Q: What does r²SCAN+rVV10 give for Na2Ca3Sb4 (P21/c)?
A: The mass density is 4.17 g/cm3 and the cohesive energy (E_coh) is 3.12 eV atom⁻¹.

Task: estimate the r²SCAN+D4 result for BiF9Xe (P-1, No. 2).
Answer: cell volume per atom 15.6 Å³/atom

Q: What does DFT (r2SCAN) give for O11Tl4U3 (C2/m, No. 12)?
A: The mass density is 8.69 g/cm3 and the cohesive energy (E_coh) is 5.58 eV atom⁻¹.

Q: What does DFT (PBE) give for HgS (Pa-3, No. 205)?
A: The cell volume per atom is 24.2 Å³/atom.
In the lab, HgS (F-43m) shows a volume of 25.05 Å³/atom (diffraction).

Task: estimate the r²SCAN+U result for F5RbTi (P4/mmm, No. 123).
Answer: formation energy -3.54 eV atom⁻¹

Task: estimate the DFT (PBE) result for N2O2Rb3Re (Pmn21, No. 31).
Answer: formation energy -1.03 eV atom⁻¹

Q: What does hybrid DFT (HSE06) give for Na2LiSe3 (Pm) (no spin)?
A: The formation energy is -0.91 eV atom⁻¹.

Task: estimate the r²SCAN+rVV10 result for CsHgBr3 (P63/mmc).
Answer: formation energy -1.17 eV atom⁻¹